Computed values

crystal  space group  system  measured  theory  result
K2Ti2Sb2O  I4/mmm  double counting: fixed, kelvin: 600  -  PBEsol+DMFT at 600 K with a fixed double counting, paramagnetic  paramagnet's gap by DMFT 0.0 eV; mass enhancement by DMFT 1.6; electronic heat capacity coefficient γ by DMFT, per formula unit 17.1 mJ/(mol K²); paramagnet's largest lasting local moment along one axis by DMFT 0.4 μB; largest instantaneous local moment along one axis by DMFT 1.56 μB
LiAl(SO4)2  P-4  compare: mixture  -  RPBE  volume in RPBE 16.37 Å³ per atom; formation energy in RPBE -1.683 eV per atom
rubidium ferrite  I-42d  -  RbFeO2 (Pbca): volume = 16.86 Å³/atom (298 K, diffraction)  DFT-r2SCAN  volume 16.8 Å³/atom
PbBi2O4  C2/m  -  -  r2SCAN+rVV10  volume 18.1 Å³/atom
CsCu3S2  C2/m  -  -  r2SCAN+rVV10  formation energy -0.59 eV/atom
potassium strontium vanadate  Pnma  -  volume = 15.30 Å³/atom (diffraction)  DFT-r2SCAN  volume 15.4 Å³/atom
Ca2FeO3Cl2  C2/m  double counting: following, kelvin: 600  -  PBEsol+DMFT at 600 K  magnetic ions' share of the states at the poorer edge of that gap 37 %
ordered K2.5Na0.5P  Pmmn  -  -  r2SCAN+rVV10  volume 32.0 Å³/atom
Fe2VO5  Cmc2_1  -  -  r2SCAN+U  formation energy -1.94 eV/atom
KSiBO4  C2  -  -  DFT-r2SCAN  magnetic moment 0.00 μB/atom
BePO3F  R3  -  -  DFT-r2SCAN  electronic permittivity 1.76; lowest optical vibration at Γ 80 cm⁻¹; highest vibration at Γ, with the longitudinal shift 1368 cm⁻¹
Tl2PtI6  P2_1/c  -  -  DFT-PBE  formation energy -0.40 eV/atom